crystal & space group & system & method & volume [Å^3/atom] & measured \\
\hline
ordered Sn0.5Ge0.25Si0.25 & P-4m2, tetragonal & uniaxial strain ε = +3% along [001] & DFT (LDA) & 26.9 & - \\
MgMoN2 & P6_3/mmc, hexagonal & (0001) in-plane biaxial strain of +1% & DFT-PBEsol & 9.7 & unstrained MgMoN2 (P63/mmc): volume 9.68 Å³/atom (298 K, diffraction) \\
Hf2TiNbN4 & I-4m2, tetragonal & - & SevenNet-l3i5 (machine-learned potential) & 11.1 & - \\
hcp Cd & P63/mmc & - & DFT-PBE & 22.6 & volume 21.59 Å³/atom (diffraction) \\
ZnSe & - & uniaxial strain ε = +1% along [111] & Stillinger-Weber (force field) & 22.9 & unstrained ZnSe (F-43m): volume 22.76 Å³/atom (diffraction) \\
D022 VAl3 & I4/mmm, tetragonal & uniaxial strain ε = -2.4% along [110] & MACE-MPA-0 (machine-learned potential) & 14.0 & - \\
chalcopyrite CuGaS2 & I-42d, tetragonal & - & DFT-PBEsol & 18.3 & volume 18.75 Å³/atom (diffraction) \\
Al & Fm-3m & at 3 GPa & DFT-PBEsol & 15.6 & Al (Fm-3m) at ambient pressure: volume 16.41 Å³/atom (diffraction) \\
CaAl2Ge2 & P-3m1, trigonal & - & revPBE+D3(BJ) & 20.6 & volume 21.68 Å³/atom (293 K, diffraction) \\
WTaCSi & P3m1 & - & DFT-r2SCAN & 13.1 & - \\
ordered InSb0.75As0.25 & P-43m, cubic & - & DFT-PBE & 34.7 & - \\
trigonal Mg3Sb2 & - & - & revTPSS & 26.1 & volume 26.18 Å³/atom (diffraction) \\
AuCu3-type YIn3 & - & (001) in-plane biaxial strain of +1% & DFT-r2SCAN & 24.9 & unstrained YIn3 (Pm-3m): volume 24.33 Å³/atom (diffraction) \\
AlN & - & uniaxial strain ε = -1.5% along [1-100] & PET-MAD-S 1.6 (machine-learned potential) & 10.3 & unstrained AlN (P63mc): volume 10.43 Å³/atom (diffraction) \\
NaCl-type BaSe & - & uniaxial strain ε = -2% along [111] & rev-vdW-DF2 & 36.8 & unstrained BaSe (Fm-3m): volume 35.94 Å³/atom (diffraction) \\
Au & - & - & DFT-r2SCAN & 17.5 & volume 16.96 Å³/atom (diffraction) \\
rock-salt RbI & - & - & DFT-PBEsol & 48.6 & volume 49.47 Å³/atom (diffraction) \\
GaAlO3 & R3m, rhombohedral & - & r2SCAN+D3(BJ) & 10.0 & - \\
Ga-I & - & at p = 20 GPa & DFT-r2SCAN & 15.8 & Ga (Cmce) at ambient pressure: volume 19.47 Å³/atom (diffraction) \\
zinc-blende AlAs & F-43m & +2% biaxial strain in the (111) plane & GFN1-xTB (tight binding) & 22.3 & unstrained AlAs (F-43m): volume 22.67 Å³/atom (diffraction) \\
MgO & - & at p = 3 GPa & DFT-PBEsol & 9.2 & MgO (Fm-3m) at ambient pressure: volume 9.35 Å³/atom (300 K, diffraction) \\
cassiterite (SnO2) & - & (001) in-plane biaxial strain of -0.8% & PET-MAD-S 1.6 (machine-learned potential) & 12.0 & unstrained SnO2 (P42/mnm): volume 11.91 Å³/atom (diffraction) \\
LuPd2Sn & Fm-3m, cubic & - & DFT-PBEsol & 18.2 & volume 18.34 Å³/atom (diffraction) \\
AlBPSb & P3m1, trigonal & uniaxial strain ε = +0.8% along [0001] & DFT-r2SCAN & 19.6 & - \\